K2NaInH6 in Fm-3m by DFT (r2SCAN) => mean atomic volume 14.8 Å³ per atom
BaSr2Fe2N4 (barium strontium iron nitride) in Immm by DFT (r2SCAN) => mean atomic volume 18.7 Å³ per atom
Rh2CoSn intermetallic in I4/mmm by DFT (r2SCAN) => mean atomic volume 14.7 Å³ per atom
Sc4Ir5In intermetallic in P4/mmm by DFT (r2SCAN) => mean atomic volume 16.6 Å³ per atom
La7NiRh4 intermetallic in Cm by DFT (r2SCAN) => mean atomic volume 27.5 Å³ per atom
Ba2BiRuO6 (barium bismuth ruthenium oxide) in P63/mmc by DFT (r2SCAN) => mean atomic volume 16.1 Å³ per atom; vs experiment: Ba2BiRuO6 (Cmcm): volume = 15.85 Å³/atom (293 K, diffraction)
ZrCo2Ga5 intermetallic in I4/mmm by DFT (r2SCAN) => mean atomic volume 14.4 Å³ per atom
Sr2CaWN4 in Pmn21 by DFT (r2SCAN) => mean atomic volume 18.5 Å³ per atom
Cs1 O12 Se2 V3 in P63 by DFT (r2SCAN) => mean atomic volume 14.3 Å³ per atom; vs experiment: volume = 14.33 Å³/atom (298 K, diffraction)
Mg2AuGaSe4 (magnesium gold gallium selenide) in I-42m by r2SCAN+rVV10 => mean atomic volume 25.0 Å³ per atom
C16H16ClNO2 in P-1 by r2SCAN+rVV10 => mean atomic volume 9.2 Å³ per atom
Tl2CaPaTe4 (thallium calcium protactinium telluride) in P2/m by r2SCAN+rVV10 => mean atomic volume 35.0 Å³ per atom
Au3Bi in R-3m by DFT (r2SCAN) => mean atomic volume 21.1 Å³ per atom
Zr4CuAg in P4/mmm by DFT (r2SCAN) => mean atomic volume 20.3 Å³ per atom
Ba2NiPtO6 in Fm-3m by r2SCAN+U => mean atomic volume 13.1 Å³ per atom
Zr2TiIr9 intermetallic in P4/mmm by DFT (r2SCAN) => mean atomic volume 15.1 Å³ per atom
Ba1 Cu2 Ge2 O7 in Pnma by r2SCAN+U => mean atomic volume 13.9 Å³ per atom; vs experiment: volume = 13.83 Å³/atom (diffraction)
Ba1 O6 Rb2 Se2 in R-3m by r2SCAN+rVV10 => mean atomic volume 26.8 Å³ per atom
Ag2Cd3P10 in R3m by DFT (r2SCAN) => mean atomic volume 20.8 Å³ per atom
Ti6Rh5Ga intermetallic in Immm by DFT (r2SCAN) => mean atomic volume 14.8 Å³ per atom
C6 Cd1 Fe1 Fr2 N6 in Fm-3m by DFT (r2SCAN) => mean atomic volume 19.3 Å³ per atom
TlCuZrF7 in Cmcm by r2SCAN+U => mean atomic volume 14.7 Å³ per atom
CsCu2CoBr8 (cesium copper cobalt bromide) in P-1 by r2SCAN+U+rVV10 => mean atomic volume 31.0 Å³ per atom
Ti2Ag intermetallic in Cmcm by DFT (r2SCAN) => mean atomic volume 17.2 Å³ per atom
CaPuTi2O6 (calcium plutonium titanium oxide) in Pc by r2SCAN+U => mean atomic volume 11.7 Å³ per atom
HfZrO (hafnium zirconium oxide) in P3m1 by DFT (r2SCAN) => mean atomic volume 15.7 Å³ per atom
PrOsH5 (praseodymium osmium hydride) in Cmcm by DFT (r2SCAN) => mean atomic volume 9.6 Å³ per atom
Hf2Zr2O (hafnium zirconium oxide) in P4/mmm by DFT (r2SCAN) => mean atomic volume 18.5 Å³ per atom
Cs4TlBr5 (cesium thallium bromide) in I4 by r2SCAN+rVV10 => mean atomic volume 44.7 Å³ per atom
K3Tb3ThSe8 (potassium terbium thorium selenide) in R-3m by r2SCAN+rVV10 => mean atomic volume 30.9 Å³ per atom
HfGa2Al3 in P-4m2 by DFT (r2SCAN) => mean atomic volume 17.8 Å³ per atom
Cl2 Na2 O5 Pa2 in I4/mmm by DFT (r2SCAN) => mean atomic volume 19.6 Å³ per atom